First-principles data

DFT (r2SCAN) predicts that ZrGeSi [Cmcm] has a volume per atom of 17.5 Å3/atom.

r2SCAN+rVV10 gives HfGeTe4 [Pmn21] a magnetization M of 0.00 Bohr magnetons per atom.

In the lab, Ba1 F10 Zr2 (C2/c) shows a volume of 14.96 Å³/atom (diffraction). a learned potential, on a structure that the potential relaxed and DFT didn't predicts that Ba1 F10 Zr2 [P-1] has a MLIP-relaxed volume (no DFT relaxation) of 20.90 Å3/atom, a formation energy from a machine-learning potential on its own relaxed structure without DFT relaxation of -4.010 eV atom⁻¹ and an energy relative to competing phases from a machine-learning potential, on a geometry optimized with the potential but not with DFT of 64 meV per atom.

DFT (r2SCAN) gives Cr1 O6 Ru1 Sr2 [P4/mmm] a highest magnetic moment on any atom of 2.07 Bohr magnetons, a volume magnetization μ0M of 0.00 T and an absolute value of the spin polarization at EF of 0.0 %.

hybrid DFT (HSE06) gives Bi3 F5 O4 Th1 [P4] a computed minimum direct energy gap of 4.73 eV and a computed Eg (with SOC) of 3.66 eV.

DFT (r2SCAN) gives Bi1 K1 Li2 [Fm-3m] a formation energy per atom of -0.55 eV atom⁻¹.

DFT (r2SCAN) gives Cd1 La1 Sb2 [P4/nmm] a volume per atom of 28.3 Å3/atom.

r2SCAN+rVV10 predicts that Cu1 Na1 O2 [Cmcm] has a bulk modulus B0 of 61 GPa.